First-principles data

Within GFN1-xTB (tight binding), trigonal GeSi₃ (space group P3m1) (+2% biaxial (101̄0) strain at constant perpendicular cell length) (remark: without LO-TO splitting) is found to have a highest-frequency Γ mode without LO–TO splitting of 416 1/cm. Measurements on Si0.75Ge0.25 (diamond-type random alloy, Fd-3m) find a highest zone-centre phonon of 502 cm⁻¹ (film, 300 K, Raman scattering).

Within PET-MAD-S 1.6 (machine-learned potential), TaNbV3Mn (space group R3m) is found to have a volume of 14.6 Å3/atom.

B2 HfCo (space group Pm3̄m) (external pressure of 4 GPa) was studied in MS2 (remark: not the ground state; doubtful), where its magnetization M equals 0.50 Bohr magnetons per atom.

Within MACE-MPA-0 (machine-learned potential), orthorhombic PtNi₃Al₄ intermetallic (space group Cmmm) is found to have a volume of 12.7 Å3/atom.

orthorhombic WMo intermetallic (space group Cmmm) (-0.8% strain applied along the [001] axis) was studied in PBEsol, where its mean density of states in a window of roughly ±0.2 eV centred on EF equals 0.544 states/eV per atom and its average vF equals 7.609 10⁵ m/s.

Within PET-OMAD-S (machine-learned potential), tetragonal aluminum orthoniobate (space group P4̄m2) is found to have a frequency of the lowest Γ-point optical mode (negative values denote imaginary frequencies) of -80.95 1/cm.

Within HSE06, orthorhombic YIn₂AlN₄ (yttrium indium aluminum nitride) (space group Pmm2) (remark: doubtful: the step to a band edge, which was taken from another method's bands, may not hold here) is found to have a theoretical minimum direct energy gap of 1.213 eV.

Co11Pd3 (space group P3m1) (+2.4% biaxial strain in the (0001) plane) was studied in PBEsol, where its a equals 2.618 Å, its c-axis length equals 28.02 Å, its density ρ equals 9.664 g/cm³, its nearest-neighbor distance averaged over all atoms equals 2.454 Å, its min. Co–1NN distance equals 2.390 Å and its distance from cobalt to the furthest atom in its first coordination sphere equals 2.626 Å.

Within PBEsol, rock-salt scandium(III) nitride (sheared by +2.25% between the [110] and [001] axes) is found to have a mean density of states in a window of roughly ±0.2 eV centred on EF of 0.031 states/eV per atom, a strain energy per atom of 2.998 meV atom⁻¹ and a shear component of the stress tensor of 3.815 GPa.

monoclinic Ti₃VO₈ (titanium vanadium oxide) (space group Cm) ((001) in-plane biaxial strain of -1.5%) was studied in PBE, where its distance from vanadium to the furthest atom in its first coordination sphere equals 1.664 Å and its ε⊥ (normal to the (001) plane) equals 1.512 %.

Within PET-OMAD-S (machine-learned potential), an atomically thin sheet of TiSeTe (remark: without LO-TO splitting) is found to have a highest-frequency Γ mode without LO–TO splitting of 286 1/cm.

Within LDA, orthorhombic Mg₂CrSO₈ (space group Amm2) is found to have a theoretical minimum direct energy gap of 2.554 eV.

Within PBEsol, monoclinic TiTaGeSi₃ (space group C2) (external pressure of 6 GPa) is found to have a mean density of states in a window of roughly ±0.2 eV centred on EF of 0.247 states/eV per atom.

Within CHGNet 0.3.0 (machine-learned potential), matlockite (PbFCl) (space group P4/nmm) ((001) in-plane biaxial strain of -1.5%) is found to have a volume of 20.9 Å3/atom. In the lab, unstrained PbFCl (P4/nmm) shows a volume of 20.31 Å³/atom (diffraction).

Within r²SCAN, orthorhombic CrGaS₂I₂ (space group Pmm2) is found to have a largest local magnetic moment (spin contribution) of 2.804 μB.

orthorhombic PtPdSi₂ (platinum palladium silicide) (space group Pmn2₁) was studied in WC, where its E_f equals -0.64 eV atom⁻¹.

Within PBEsol, monoclinic Sc₂AlGa₃N₆ (scandium aluminum gallium nitride) (space group P2/m) (remark: without LO-TO splitting) is found to have a highest-frequency Γ mode without LO–TO splitting of 708 1/cm.

monoclinic Y₂GeSiO₇ (space group Cm) ((010) in-plane biaxial strain of -0.5%) was studied in HSE06@PBE, where its theoretical minimum direct energy gap equals 6.184 eV.

Within PBE+D3(BJ), TeF4 (space group P212121) (+4.5% shear strain between [001] and [010]) is found to have a theoretical minimum direct energy gap of 3.920 eV.

Within PBEsol, hexagonal mercury(II) sulfide (space group P6₃mc) (input structure: variant 1 in space group P63mc) is found to have a shear modulus (VRH average) of 15.71 GPa, a VRH-averaged elastic modulus E of 43.34 GPa, an elastic constant C11 of 82.77 GPa, an elastic constant C12 of 53.06 GPa, an elastic constant C13 of 43.86 GPa and an elastic constant C33 of 92.49 GPa.

orthorhombic In₄Te₂SeS (space group Fmm2) ((010) in-plane biaxial strain of +2%) was studied in LDA, where its volume equals 28.5 Å3/atom.

Within HSE06@PBE, trigonal GaAlN₂ (gallium aluminum nitride) (space group P3m1) is found to have a theoretical minimum direct energy gap of 4.077 eV.

monoclinic YScGa₂N₄ (yttrium scandium gallium nitride) (space group Cm) was studied in r²SCAN, where its volume equals 11.6 Å3/atom.

Within PBE+U, monoclinic Rb₂Mn₂CoO₄ (rubidium manganese cobalt oxide) (space group C2/c) is found to have an E_f of -1.64 eV atom⁻¹.

Within GLLB-SC, orthorhombic TiSi₃O₈ (space group C222) (remark: doubtful) is found to have a harmonic mean of the directional hole effective masses of 2.550 m_0.

BaSnO2 (space group P4mm) was studied in rev-vdW-DF2, where its E_f equals -2.08 eV atom⁻¹.

Within PBEsol, HfTa2Mo3C6 (space group Pm) (+5.4% shear strain between [001] and [010]) is found to have a mean density of states in a window of roughly ±0.4 eV centred on EF of 0.380 states/eV per atom, a strain energy per atom of 19.48 meV atom⁻¹ and a shear component of the stress tensor of 11.01 GPa.

Within rev-vdW-DF2, orthorhombic ScBN₂ (space group Pmmn) is found to have a mean density of states in a window of roughly ±0.2 eV centred on EF of 0.162 states/eV per atom.

Within GFN1-xTB (tight binding), trigonal Sn₁₃Si₃ (tin silicide) (space group P3m1) is found to have a shear modulus (VRH average) of 18.56 GPa, a VRH-averaged elastic modulus E of 50.72 GPa, an elastic constant C11 of 86.89 GPa, an elastic constant C12 of 51.15 GPa, an elastic constant C13 of 47.54 GPa and an elastic constant C33 of 104.3 GPa.

tetragonal Ti₂HgN₂ (titanium mercury nitride) (space group P4mm) was studied in PW91, where its mean density of states in a window of roughly ±0.2 eV centred on EF equals 0.523 states/eV per atom.

Within PBE, rhombohedral AlIn₃O₆ (aluminum indium oxide) (space group R3) is found to have an a of 5.392 Å, a c-axis length of 14.26 Å, a density ρ of 6.485 g/cm³, a nearest-neighbor distance averaged over all atoms of 2.017 Å, a min. In–1NN distance of 2.131 Å and a distance from indium to the furthest atom in its first coordination sphere of 2.309 Å.

Within LDA, monoclinic TaVSi₄ (tantalum vanadium silicide) (space group P2) ((100) in-plane biaxial strain of +1%) is found to have a volume of 13.4 Å3/atom.